Calculated properties

Compound & Symmetry & System & Method & Remark & Result & experiment \\
\hline
AgGe15Te8Se8 (100) & P1 & - & r2SCAN meta-GGA & - & E_surf 0.27 J/m^2 & - \\
Fe5GeB2 & I4/mcm & - & r2SCAN meta-GGA & - & minimum anti-site pair energy 1.85 eV & - \\
Na2TeO4 (101) & Pbcn & - & r2SCAN meta-GGA & - & E_surf 0.71 J/m^2 & - \\
wolframite-type GaTaO4 & P2/c & - & HSE06 hybrid DFT & - & calculated bandgap energy 5.17 eV & band gap 4.61 eV (powder, diffuse reflectance) \\
Tl2HfO3 (100) & P21/m & - & r2SCAN meta-GGA & - & H2O adsorption energy at a metal or metalloid cation site -0.54 eV; NH3 adsorption energy at a metal or metalloid cation site -0.34 eV; adsorption energy difference (H2O minus NH3) at a metal or metalloid cation site -0.20 eV & - \\
Bi17W3O34 & P1 & - & r2SCAN meta-GGA & - & E_form -1.50 eV atom⁻¹ & - \\
NbNi12Ga3 & P4/mmm & - & r2SCAN meta-GGA & - & mass density 9.24 g/cc; formation energy ΔEcp relative to the most competing phases 0 meV per atom; cohesive energy Ec 4.72 eV atom⁻¹; density of states at the Fermi energy 0.49 per eV per atom & - \\
Cu2HfSn (10-10) & P63/mmc & - & r2SCAN meta-GGA & - & E_surf 1.47 J/m^2 & - \\
MgCrTi(PO4)3 & R3c & (10-10) surface & r2SCAN+U+rVV10 & - & EA (semi-local DFT) 6.12 eV; semi-local DFT ionization potential (IP) 8.60 eV & - \\
Ti2Sn (30-32) & P-62m & - & r2SCAN meta-GGA & - & work function 4.05 eV & - \\
cubic perovskite CsCaBr3 & - & - & r2SCAN+rVV10 & - & mass density 3.79 g/cc; formation energy ΔEcp relative to the most competing phases -14 meV per atom; cohesive energy Ec 3.74 eV atom⁻¹ & CsCaBr3 (Pm-3m): density 3.72 g/cm³ (Eu2+-doped) \\
PtGeSe (100) & Pca21 & - & r2SCAN+rVV10 & - & semi-local DFT ionization potential (IP) 5.61 eV; EA (semi-local DFT) 4.81 eV & - \\
Ge2TeSe & R-3m & (10-17) surface & r2SCAN meta-GGA & perhaps lowered by a distortion & E_surf 0.18 J/m^2 & - \\
Bi2Ru2O7 & Fd-3m & (211) surface & r2SCAN meta-GGA & - & E_surf 1.03 J/m^2 & - \\
La3Se4 & I-43d & - & r2SCAN+rVV10, quasi-harmonic to first order & - & αV/3 at room temperature (r2SCAN) 15.3 ppm/°C; average linear thermal expansion coefficient from 300 to 1000 K calculated with r2SCAN 15.8 ppm/°C; thermodynamic Gruneisen parameter γth at room temperature from the r2SCAN meta-GGA 2.06; constant-volume thermal pressure coefficient at room temperature from the r2SCAN functional 3.18 MPa/K & - \\
ScHf2N2 & Immm & dilute Sb impurity & r2SCAN meta-GGA & - & solution energy of Sb on the N site 3.93 eV; enthalpy of solution of Sb substituting for N at the solubility limit 5.59 eV; relaxation volume of Sb on the N site 25.3 Å3 & - \\
V64Si31C32Sb & P-6m2 & - & DFT (PBEsol) & - & cell volume per atom 11.1 A^3/atom & - \\
CaMgAl3 & I-4m2 & (101) surface & r2SCAN meta-GGA & - & E_surf 1.02 J/m^2 & - \\
Ta2Ni7 & C2/m & (010) surface, no spin & r2SCAN meta-GGA & - & work function 4.44 eV & - \\
Bi6MoO12 & R-3 & - & r2SCAN, of the electrons alone, at long wavelengths & - & optical refractive index 2.565; linear birefringence 0.029 & - \\
Hf4NbN5 & R-3m & - & r2SCAN meta-GGA & - & cell volume per atom 11.6 A^3/atom & - \\
Nb3TeI3Cl4 & P3m1 & - & DD-r2SCANH with spin-orbit coupling & - & calculated bandgap energy 1.67 eV & - \\
LaZnGa3 (100) & I4mm & - & r2SCAN meta-GGA & - & E_surf 0.94 J/m^2 & - \\
RuIn2 & Fm-3m & - & r2SCAN meta-GGA & - & cell volume per atom 21.1 A^3/atom & - \\